crystal; space group; case; method; remark; V/N [Å^3/atom]; experiment
Au2Hf; I4/mmm; -; PET-OMat-S (machine-learned potential); -; 19; -
Al4CuRu; P4/nmm; +1% biaxial strain parallel to (001); PW91; -; 17; -
rhombohedral YOF; R-3m; started as C2/m; r²SCAN; -; 13; volume = 13.10 Å³/atom (diffraction)
RuCoNiSi6; P3m1; -; PET-OMat-S (machine-learned potential); -; 14; -
Sr5Co2MoO10; I4/mmm; -; PBE+U; -; 14; -
manganese selenogallate (MnGa2Se4); I-42m; -; PET-OMat-S (machine-learned potential); not the ground state; 26; MnGa2Se4 (I-4): volume = 24.76 Å³/atom (diffraction)
ZrTiSiGe; Pmm2; +3% uniaxial strain along [100]; PET-OMat-S (machine-learned potential); -; 17; -
InScO3; R3c; at p = 9 GPa; PBEsol; -; 12; -
PtInAl2; P-3m1; -; PET-OMAD-S (machine-learned potential); -; 20; -
platinum (Pt); -; -0.5% biaxial strain parallel to (001); PET-OMAD-S (machine-learned potential); -; 15; unstrained Pt (Fm-3m): volume = 15.09 Å³/atom (diffraction)
SnC3; P-4m2; -; PET-OMat-S (machine-learned potential); -; 10; -
NiCoSi2; P4mm; -; LDA; -; 11; -